## potassium silver fluoride KAg4F4 (Cmmm)
DFT-PBE results
calculated bandgap: 0.00 eV

## chromium aluminum silicide CrAlSi (P3212)
DFT-r2SCAN results
calculated bandgap: 0.00 eV

## cadmium vanadium oxide CdVO3 (Pnma)
DFT-r2SCAN results
calculated density: 5.23 g cm⁻³
decomposition energy (negative if stable): -2 meV atom⁻¹
E_coh per atom: 4.98 eV per atom

## calcium iron oxide Ca2FeO4 (Pnma)
r2SCAN+U results
calculated density: 3.28 g cm⁻³
decomposition energy (negative if stable): 77 meV atom⁻¹

## AlSi2P5 (Cmc21)
DFT-r2SCAN results
net spin moment: 0.00 μ_B/atom

## cesium potassium selenide CsKSe (Imma)
DFT-PBE results
calculated bandgap: 1.11 eV

## Ba2CaLu2O6 (I4/mmm)
DFT-r2SCAN results
calculated density: 6.92 g cm⁻³
E_coh per atom: 6.18 eV per atom

## Cs5AgTe2Se (Cccm)
DFT-r2SCAN results
formation enthalpy: -1.03 eV per atom

## A15 Nb3Sn (Pm-3n)
DFT-PBE results
formation enthalpy: -0.17 eV per atom
experimental value: NbSn0.3333 (alloy, Pm-3n): formation enthalpy = -21.59 kJ/mol (298 K, Knudsen effusion mass spectrometry at high temperature)

## Lu3BiO4Cl4 (P4mm)
r2SCAN+rVV10 results
V/N: 16.5 Å^3/atom

## LiBiPd2O4 (P4/nmm)
DFT-r2SCAN results
net spin moment: 0.00 μ_B/atom

## barium copper palladium oxide Ba2CuPdO4 (Pmma)
DFT-r2SCAN results
maximum local moment m_max: 0.57 μ_B
saturation magnetic polarisation Js: 0.00 T
ferromagnetic stabilization energy relative to the lowest competing magnetic order: -5.3 meV per magnetic atom

## (SeCl3)(SO3Cl) (R-3)
DD-RSH-CAM with spin-orbit coupling results
calculated bandgap: 5.17 eV

## SbSeI (Pnma)
DFT-PBE results
net spin moment: 0.00 μ_B/atom

## nickel platinum oxide NiPtO2 (R-3m), double counting: fixed, kelvin: 600
PBEsol+DMFT at 600 K with no U on the anions and a fixed double counting, paramagnetic results
calculated paramagnetic-phase band gap from dynamical mean-field theory: 0.0 eV
ratio of the DMFT effective mass to the band mass: 3.0
Sommerfeld parameter γ per f.u. in dynamical mean-field theory (DMFT): 21.9 mJ/(mol K²)
largest PM-state long-lived site magnetic moment along one axis calculated with DMFT: 0.9 μ_B
max. local √⟨m_z²⟩ (DMFT): 1.43 μ_B

## TaRu3 (P63/mmc)
DFT-PBE results
modulus of rigidity (G): 95 GPa
Young's modulus: 255 GPa

## lithium copper gold oxide Li2CuAuO4 (Fmmm)
DFT-r2SCAN results
V/N: 11.3 Å^3/atom

## Sr2Cu2MnO2Se2 (I4/mmm)
DFT-r2SCAN results
V/N: 17.1 Å^3/atom

## Mn2Se2O7 (C2)
DFT-HSE06 results
maximum local moment m_max: 3.25 μ_B
saturation magnetic polarisation Js: 0.00 T
ferromagnetic stabilization energy relative to the lowest competing magnetic order: -47 meV per magnetic atom

## ordered Na0.5Li0.5BaH3 (P4mm)
DFT-r2SCAN results
net spin moment: 0.00 μ_B/atom

## thallium aluminum fluoride Tl2AlF5 (Cmcm)
DFT-PBE results
formation enthalpy: -2.69 eV per atom

## uranium iridium germanide UIrGe2 (Immm)
DFT-PBE results
net spin moment: 0.21 μ_B/atom

## aragonite-type BaCO3
G0W0 from r2SCAN (with r2SCAN's spin-orbit coupling added) results
calculated lowest direct G₀W₀ quasiparticle gap including SOC: 7.77 eV
calculated difference between the direct and fundamental band gaps (G0W0+SOC): 0.00 eV

## cesium chromium fluoride CsCrF3 (C2/c)
DFT-HSE06 results
decrease in HSE06 Eg on switching to the FM configuration: 0.29 eV
HSE06 energy gap of the FM spin configuration: 3.82 eV